Within SOGGA, 211 MAX phase V2AlC (uniaxial strain ∥ [11-20]: -3%) is found to have a lowest optical-branch frequency at the BZ center (negative for an imaginary mode) of 111.0 cm⁻¹. tetragonal MnAl in P4/mmm was studied in hybrid DFT (HSE06) (remark: doubtful), where its lowest optical-branch frequency at the BZ center (negative for an imaginary mode) equals 280.0 cm⁻¹. NbRuIrCo in Pmmm (+1.6% biaxial strain in the (001) plane) was studied in vdW-DF-C09, where its lowest optical-branch frequency at the BZ center (negative for an imaginary mode) equals 139.0 cm⁻¹. Within DFT (r2SCAN), tetragonal Pb3SnSeTe3 in P4/mmm (ε_biax = +1% in the (001) plane) is found to have a lowest optical-branch frequency at the BZ center (negative for an imaginary mode) of -59.79 cm⁻¹. Within DFT-PBEsol, rhombohedral Sc2Co3Ga in R-3m is found to have a lowest optical-branch frequency at the BZ center (negative for an imaginary mode) of 96.20 cm⁻¹. tetragonal ZnGa6SiN8 in P-42m was studied in GFN1-xTB (tight binding), where its lowest optical-branch frequency at the BZ center (negative for an imaginary mode) equals 70.96 cm⁻¹. trigonal Cd6SSe2Te3 in P3m1 was studied in PET-OMAD-S (machine-learned potential), where its lowest optical-branch frequency at the BZ center (negative for an imaginary mode) equals 18.61 cm⁻¹, its κ_l,avg (300 K) equals 2.651 W m-1 K-1, its in-plane (⊥ c) lattice thermal conductivity at 300 K equals 2.747 W m-1 K-1, its lattice thermal conductivity parallel to c (300 K) equals 2.459 W m-1 K-1 and its direction-averaged lattice contribution to the thermal conductivity at 300 K with every element isotopically pure equals 2.688 W m-1 K-1. Within DFT-PBEsol, tetragonal V4IrAu in P4/mmm is found to have a lowest optical-branch frequency at the BZ center (negative for an imaginary mode) of 67.56 cm⁻¹. Within HSE12, cubic HfCuZn2 in F-43m is found to have a lowest optical-branch frequency at the BZ center (negative for an imaginary mode) of 146.1 cm⁻¹. Within PET-OMat-S+D3(BJ) (machine-learned potential), tetragonal Al3BN2P2 in P-4m2 (ε_biax = +1.6% in the (001) plane) is found to have a lowest optical-branch frequency at the BZ center (negative for an imaginary mode) of 173.9 cm⁻¹. hexagonal Zr2Cd in P63/mmc (at the lattice parameters of Zr2In) was studied in MACE-MPA-0 (machine-learned potential), where its lowest optical-branch frequency at the BZ center (negative for an imaginary mode) equals 45.09 cm⁻¹. Within PET-MAD-S 1.6 (machine-learned potential), monoclinic Ba4Cu2AsP in P2/m is found to have a lowest optical-branch frequency at the BZ center (negative for an imaginary mode) of 32.67 cm⁻¹, a κ_l,avg (300 K) of 1.378 W m-1 K-1 and a direction-averaged lattice contribution to the thermal conductivity at 300 K with every element isotopically pure of 1.384 W m-1 K-1. trigonal AgCuBr6 in P312 was studied in DFT (r2SCAN), where its lowest optical-branch frequency at the BZ center (negative for an imaginary mode) equals 47.40 cm⁻¹. orthorhombic Fe2BiSbO8 in Immm (uniaxial strain ∥ [100]: +1.6%) was studied in DFT-PBEsol, where its lowest optical-branch frequency at the BZ center (negative for an imaginary mode) equals 26.33 cm⁻¹. LiAgCu in Imm2 was studied in DFT-PBEsol, where its lowest optical-branch frequency at the BZ center (negative for an imaginary mode) equals 107.5 cm⁻¹, its electron-phonon coupling parameter equals 0.213 and its electron mean free path λ (300 K) equals 22.78 nm. Within MACE-MPA-0 (machine-learned potential), monoclinic LaInSeS in Pm is found to have a lowest optical-branch frequency at the BZ center (negative for an imaginary mode) of 41.44 cm⁻¹. tetragonal IrAsO4 in I41md was studied in DFT-PBEsol, where its lowest optical-branch frequency at the BZ center (negative for an imaginary mode) equals -82.63 cm⁻¹. Within rVV10, monoclinic HfZrS2Se2 in Cm (uniaxial strain ∥ [010]: +2%) is found to have a lowest optical-branch frequency at the BZ center (negative for an imaginary mode) of 56.74 cm⁻¹. SrNiCuZn in R3m was studied in DFT-PBEsol, where its lowest optical-branch frequency at the BZ center (negative for an imaginary mode) equals 68.15 cm⁻¹. Within PET-OMat-S (machine-learned potential), cubic Ca4Pd in Pm-3m is found to have a lowest optical-branch frequency at the BZ center (negative for an imaginary mode) of 57.99 cm⁻¹. hexagonal Lu2ZnC in P63/mmc was studied in PET-OMat-S (machine-learned potential), where its lowest optical-branch frequency at the BZ center (negative for an imaginary mode) equals 24.96 cm⁻¹. CuAl in Pm-3m (+2.4% biaxial strain in the (001) plane, other dimensions held) was studied in hybrid DFT (HSE06), where its lowest optical-branch frequency at the BZ center (negative for an imaginary mode) equals 215.8 cm⁻¹. Within hybrid DFT (HSE06), CsFeF6 in R-3m (on the lattice of FrFeF6) is found to have a lowest optical-branch frequency at the BZ center (negative for an imaginary mode) of 16.52 cm⁻¹. orthorhombic LaV2CoIr in Cmcm (at the lattice parameters of LaTi2CoIr) was studied in MACE-MPA-0 (machine-learned potential), where its lowest optical-branch frequency at the BZ center (negative for an imaginary mode) equals 62.81 cm⁻¹. Within DFT-PBEsol, InBiO4 in P2/c (+1.5% biaxial strain in the (001) plane) is found to have a lowest optical-branch frequency at the BZ center (negative for an imaginary mode) of 99.39 cm⁻¹. Within MACE-MPA-0 (machine-learned potential), tetragonal NbNiSi in I4/mmm is found to have a lowest optical-branch frequency at the BZ center (negative for an imaginary mode) of 123.0 cm⁻¹. Within DFT (r2SCAN), β-Sn is found to have a lowest optical-branch frequency at the BZ center (negative for an imaginary mode) of 48.01 cm⁻¹, a phonon-induced electrical resistivity parallel to the basal plane at 300 K of 9.380 uOhm cm, a c-axis ρ_e-ph at 300 K of 15.99 uOhm cm, an electron-phonon coupling parameter of 0.787 and an electron mean free path λ (300 K) of 8.646 nm. When it is measured, the resistivity is 9.013 μΩ cm (in the basal plane, 273 K), the resistivity is 13.3 μΩ cm (tetragonal, along c, 298 K) and the electron–phonon coupling constant is 0.6 (by McMillan's formula, inverted McMillan formula from Tc and the Debye temperature). Within MACE-MPA-0 (machine-learned potential), tetragonal Ba2GeO4 in I4/mmm (uniaxial [001] strain of +2%, laterally clamped) is found to have a lowest optical-branch frequency at the BZ center (negative for an imaginary mode) of 91.42 cm⁻¹. Within DFT-PBEsol, CdHgZn3S5 in Imm2 is found to have a lowest optical-branch frequency at the BZ center (negative for an imaginary mode) of 30.49 cm⁻¹. tetragonal VPdGa2 in P4/mmm was studied in hybrid DFT (HSE06), where its lowest optical-branch frequency at the BZ center (negative for an imaginary mode) equals 99.22 cm⁻¹. HgZnSn2Bi4 in I-4 was studied in SevenNet-l3i5 (machine-learned potential), where its lowest optical-branch frequency at the BZ center (negative for an imaginary mode) equals 12.41 cm⁻¹. Ti2CuPd5 in I4/mmm was studied in CHGNet 0.3.0 (machine-learned potential), where its lowest optical-branch frequency at the BZ center (negative for an imaginary mode) equals 34.72 cm⁻¹.